Calculated properties

1. ThNaK₂F₈ (Pmmm, orthorhombic): r2SCAN average volume per atom 16 A^3/atom
2. CoFeNb₆ (Pm-3, cubic): r2SCAN average volume per atom 16 A^3/atom
3. In₄Ni₂Y₃ (P-6, hexagonal): r2SCAN average volume per atom 22 A^3/atom
4. calcium metasilicate (P2₁/m, monoclinic): r2SCAN average volume per atom 13 A^3/atom; vs experiment: CaSiO3 (P-1): volume = 13.36 Å³/atom (diffraction)
5. Ag2TeCl6 (R-3): r2SCAN+rVV10 average volume per atom 25 A^3/atom
6. Sb₇O₆F₉ (Aem2, orthorhombic): r2SCAN+rVV10 average volume per atom 16 A^3/atom
7. GaRhCa₂ (P2₁/m, monoclinic): r2SCAN average volume per atom 25 A^3/atom
8. BeW₂B (Amm2, orthorhombic): r2SCAN average volume per atom 11 A^3/atom
9. IrSr₂O₃ (Immm, orthorhombic): r2SCAN average volume per atom 15 A^3/atom
10. BiPd₆La (P4/mmm, tetragonal): r2SCAN average volume per atom 18 A^3/atom
11. Mn₂AsTe₂ (R-3m, rhombohedral): r2SCAN+rVV10 average volume per atom 23 A^3/atom
12. Sn₃CoLa (I4mm, tetragonal): r2SCAN average volume per atom 24 A^3/atom